[LDA] CdCuKS₂ (Cmme): formation energy = -0.8 eV/atom
[GGA-PBEsol] ScGaAl2N4 (R3m): elastic constant C13 = 90.80 GPa, elastic constant C33 = 375.7 GPa, elastic constant C44 = 21.93 GPa, Poisson's ratio (Hill average) = 0.356
[rVV10] Ni₂S (Cmcm), in the unit cell of Ni₂Se: lowest optical phonon at the zone centre (negative if imaginary) = 109.2 cm⁻¹
[r²SCAN] Cs2RbGaF6 (R-3) (remark: doubtful): bulk modulus = 39 GPa
[rVV10] Se₆Sn₂Ti (P3̄1m): formation energy = -0.5 eV/atom
[PBEsol+DMFT] Ru₂Si (P6̄2m): computed band gap = 0.0 eV
[GGA-PBEsol] wurtzite ZnTe (P63mc), +1.5% uniaxial strain along [11-20] (remark: without LO-TO splitting): highest zone-center phonon = 183 cm-1 [measured: unstrained ZnTe (F-43m): highest zone-centre phonon = 176.8 cm⁻¹ (inelastic neutron scattering at room temperature)]
[LDA] CuMgScZn (F4̄3m): formation energy = -0.3 eV/atom
[r²SCAN] CaMn2P2 (P-3m1), +0.75% uniaxial strain along [0001]: mean transverse strain = -0.164 %
[GGA-PBEsol] KMg4Sb3 (P4/mmm): volume = 30 Å³/atom
[GGA-PBEsol] CaRh₄Y (F4̄3m): formation energy = -0.6 eV/atom
[HSE] InO₂Ti₄Zn (P6̄m2), +2.4% (101̄0) biaxial strain: computed band gap = 0.0 eV
[HSE] MnMo₂V (F4̄3m): lowest optical phonon at the zone centre (negative if imaginary) = 215.1 cm⁻¹
[HSEsol] Ce4Mn4Si3Ge (I4mm): density of states within about 0.4 eV of the Fermi level = 0.713 states/eV per atom, energy of mixing from CeMnSi and CeMnGe in the P4/nmm structure = 1.226 meV/atom
[HSE] K₆O₂S (P3̄1m): volume = 31 Å³/atom
[GGA-PBEsol] Al₅Bi₃InP₃ (P3m1): elastic constant C44 = 18.06 GPa, Poisson's ratio (Hill average) = 0.318, longitudinal speed of sound in a polycrystal = 4.030 km/s, transverse speed of sound in a polycrystal = 2.082 km/s, elastic Debye temperature = 233.1 K
[GGA-PBEsol] SrAu5 (F-43m): lowest optical phonon at the zone centre (negative if imaginary) = 38.30 cm⁻¹, electron-phonon coupling constant λ = 0.373, electrons' mean free path at 300 K = 8.736 nm
[r2SCAN+D4] CuGaSeTe (I2₁2₁2₁): volume = 24 Å³/atom
[GGA-PBEsol] Ag2CuTaTe4 (P-42m), at 6 GPa (remark: without LO-TO splitting): highest zone-center phonon = 228 cm-1
[r²SCAN] double perovskite La₂LiNbO₆, +4.5% shear, axes [001] and [010] (remark: without LO-TO splitting): highest zone-center phonon = 718 cm-1
[HSE] RbSeTeY (R3m) (remark: doubtful: it includes the strain energy of another functional's geometry): formation energy = -1.8 eV/atom
[TM] NiSi2 (Pnnm): formation energy = -0.3 eV/atom [measured: NiSi2 (Fm-3m): formation enthalpy = -86.5 kJ/mol, or -0.299 eV/atom (298 K)]
[GGA-PBEsol] CsRbTlInO4 (P2/m): shear modulus (Hill average) = 37.26 GPa, Young's modulus (Hill average) = 97.69 GPa, highest zone-centre vibration of the computed cell = 454.8 cm⁻¹, energy of mixing from Rb2TlInO4 and Cs2TlInO4 in the P2/m structure = 1.081 meV/atom, Poisson's ratio (Hill average) = 0.311, longitudinal speed of sound in a polycrystal = 4.254 km/s
[HSE] AlBIn₂Sb₄ (P4̄2m) (remark: doubtful): computed band gap = 0.2 eV
[PET-MAD-S 1.6 (machine-learned potential)] MgTiAuLi (F-43m): volume = 17 Å³/atom
[GGA-PBEsol] NOV (P2₁/c): transverse speed of sound in a polycrystal = 4.811 km/s, elastic Debye temperature = 775.4 K
[rVV10] Ba₂GeI₆ (R3̄m): elastic constant C13 = 10.89 GPa, elastic constant C33 = 20.45 GPa, elastic constant C44 = 6.96 GPa, Poisson's ratio (Hill average) = 0.311
[GGA-PBEsol] AlMg₂NbO₆ (R3) (remark: without LO-TO splitting): highest zone-center phonon = 786 cm-1
[r2SCAN+D3(BJ)-ATM] GeO₄Ti (Cmmm): volume = 10 Å³/atom
[optB86b-vdW] zirconium tin carbide MAX phase (P6₃/mmc): computed band gap = 0.0 eV
[r²SCAN] BaAuIn3 (I4mm) (remark: without LO-TO splitting): highest zone-center phonon = 145 cm-1
[BEEF-vdW] Al₂NiRu₂ (I4mm): density of states within about 0.4 eV of the Fermi level = 1.124 states/eV per atom